Crystal, Symmetry, Case, Method, Result, experimental value
BCoFe, "Ima2, no. 46", -, r²SCAN, density of states within about 0.2 eV of the Fermi level 0.485 states/eV per atom; spin polarisation near the Fermi level -52.96 %; largest spin moment on one atom 2.419 μB, -
N2WZr, "P-6m2, no. 187", -, MS2, density of states within about 0.2 eV of the Fermi level 0.166 states/eV per atom; mean Fermi velocity 2.804 10⁵ m/s, -
MoNTa, "P4/nmm, no. 129", +1.6% uniaxial strain along [100], SCAN, density of states within about 0.2 eV of the Fermi level 0.264 states/eV per atom, -
NbN (niobium nitride), "P63/mmc, no. 194", on the lattice of MoN, GGA-PBE, density of states within about 0.2 eV of the Fermi level 0.285 states/eV per atom; mean Fermi velocity 4.651 10⁵ m/s, -
ordered Cd0.5Zn0.5, "Fd-3m, no. 227", -, GGA-PBEsol, density of states within about 0.2 eV of the Fermi level 0.359 states/eV per atom; mean Fermi velocity 15.06 10⁵ m/s, -
CaAu2Si2, I4/mmm, -, GGA-PBEsol, "density of states within about 0.2 eV of the Fermi level 0.280 states/eV per atom; Drude plasma energy (mean over directions) 5.633 eV; Drude plasma energy (in the basal plane) 5.398 eV; Drude plasma energy (along c) 6.076 eV; resistivity times mean free path, ρλ (mean over directions) 14.61 10⁻¹⁶ Ω m²; resistivity times mean free path, ρλ (in the basal plane) 15.90 10⁻¹⁶ Ω m²", -
hexagonal Fe3Ge, -, -, optB86b-vdW, density of states within about 0.2 eV of the Fermi level 0.704 states/eV per atom; spin polarisation near the Fermi level -29.21 %; largest spin moment on one atom 2.079 μB, "ordered moment 2 μB (hexagonal kagome, Mn3Sn type, for Fe)"
Pt3Ru5, "P-6m2, no. 187", -1% biaxial strain in the (0001) plane, r²SCAN, "density of states within about 0.2 eV of the Fermi level 1.045 states/eV per atom; energy relative to the unstrained cell 5.143 meV/atom; mean in-plane stress, positive in tension -6.119 GPa", -
AgMo2Pt, "Pmm2, no. 25", -, DFT-LDA, density of states within about 0.2 eV of the Fermi level 0.591 states/eV per atom; mean Fermi velocity 3.792 10⁵ m/s, -
YReOs2Si2, Cmmm, at 3 GPa, GGA-PBE, density of states within about 0.2 eV of the Fermi level 0.704 states/eV per atom, -
DyTlZn, "P63/mmc, no. 194", on the lattice of LaZnTl, r²SCAN+D3(BJ)-ATM, density of states within about 0.2 eV of the Fermi level 1.467 states/eV per atom; spin polarisation near the Fermi level -71.61 %; largest spin moment on one atom 4.779 μB, -
In3Ni2, "P-3m1, no. 164", +2% biaxial strain in the (0001) plane, r²SCAN+rVV10, density of states within about 0.2 eV of the Fermi level 0.358 states/eV per atom, -